DFT results

DFT (PBEsol) run on Ir2NiAu2 in R-3m, constrained to the Ir2Cu2Ni lattice finished: electronic density of states near the Fermi level (within about 0.2 eV) = 0.820 states/eV per atom
r2SCAN+D3(BJ)-ATM run on CdPt5P in P4/mmm finished: electronic density of states near the Fermi level (within about 0.2 eV) = 0.394 states/eV per atom
r2SCAN meta-GGA run on Hf3CO2 in Immm, (001)-plane biaxial strain: +1% finished: electronic density of states near the Fermi level (within about 0.2 eV) = 0.289 states/eV per atom, ΔE vs. the undeformed cell = 2.791 meV per atom, mean biaxial stress (tension positive) = 3.477 GPa
DFT-LDA run on Zr2Ge in I4/mcm finished: electronic density of states near the Fermi level (within about 0.2 eV) = 0.501 states/eV per atom
GAM run on TaMoCN in P-3m1 finished: electronic density of states near the Fermi level (within about 0.2 eV) = 0.212 states/eV per atom
r2SCAN meta-GGA run on W2CoIr3 in R-3m, on the lattice of Nb2CoIr3 finished: electronic density of states near the Fermi level (within about 0.2 eV) = 0.981 states/eV per atom, spin polarisation of the electronic states near the Fermi level = -36.17 %, maximum site-projected spin moment = 1.855 Bohr magnetons
HSE12s run on D019 Fe3Sn (remark: doubtful: the cells may be in different spin or electronic states, so their differences needn't come from the stated change) finished: electronic density of states near the Fermi level (within about 0.2 eV) = 0.367 states/eV per atom, spin polarisation of the electronic states near the Fermi level = -42.11 %, maximum site-projected spin moment = 3.296 Bohr magnetons; vs expt.: ordered moment 2.27 μB (single crystal, for Fe, 2 K, SQUID saturation magnetisation per Fe)
HISS run on Cd2Si in Fm-3m finished: electronic density of states near the Fermi level (within about 0.2 eV) = 0.140 states/eV per atom, arithmetic mean of the Voigt and Reuss shear moduli = 28.20 GPa, VRH-averaged elastic modulus E = 73.81 GPa, elastic constant C11 = 97.63 GPa, elastic constant C12 = 47.57 GPa, elastic constant C44 = 30.54 GPa
vdW-DF2 run on Rh3NiGa2 in P-3m1 finished: electronic density of states near the Fermi level (within about 0.2 eV) = 0.814 states/eV per atom, spin polarisation of the electronic states near the Fermi level = -46.19 %, maximum site-projected spin moment = 0.676 Bohr magnetons
DFT (PBEsol) run on CrCuTe4 in P2/m finished: electronic density of states near the Fermi level (within about 0.2 eV) = 0.413 states/eV per atom, spin polarisation of the electronic states near the Fermi level = -25.49 %, arithmetic mean of the Voigt and Reuss shear moduli = 20.15 GPa, VRH-averaged elastic modulus E = 51.42 GPa, maximum site-projected spin moment = 2.659 Bohr magnetons, polycrystalline Poisson's ratio ν (Hill average) = 0.276
DFT (PBEsol) run on Au2NiIn in I4/mmm finished: electronic density of states near the Fermi level (within about 0.2 eV) = 0.479 states/eV per atom, average band velocity magnitude at E_F = 7.824 10⁵ m/s, directionally averaged bare plasma frequency = 7.084 eV, intraband plasma frequency ω_p (E ∥ ab) = 7.027 eV, unscreened plasma frequency along c = 7.194 eV, direction-averaged ρλ = 7.946 10⁻¹⁶ Ω m²
rev-vdW-DF2 run on TaTiNb4Si4 in P4/m, (001)-plane biaxial strain: +1% finished: electronic density of states near the Fermi level (within about 0.2 eV) = 0.566 states/eV per atom